| Formula | Space group | Case | lab value | Functional | Remark | Result |
|---|---|---|---|---|---|---|
| β-Ga2O3 | C2/m | +3% biaxial strain in the (010) plane, other dimensions held | unstrained Ga2O3 (beta (monoclinic), C2/m): highest zone-centre phonon = 766.2 cm⁻¹ (single crystal, Raman spectroscopy) | r²SCAN | without LO-TO splitting | maximum zone-center phonon frequency (no LO-TO splitting) 699 cm-1 |
| MgPdCuSi | F-43m | - | - | GAM | - | elastic tensor component C44 107.0 GPa; Poisson's ratio from the Hill-averaged bulk and shear moduli 0.305; longitudinal sound velocity v_l (polycrystalline) 5.826 km/s; S-wave velocity of the polycrystalline material 3.085 km/s; Debye temperature from elastic wave velocities 429.6 K |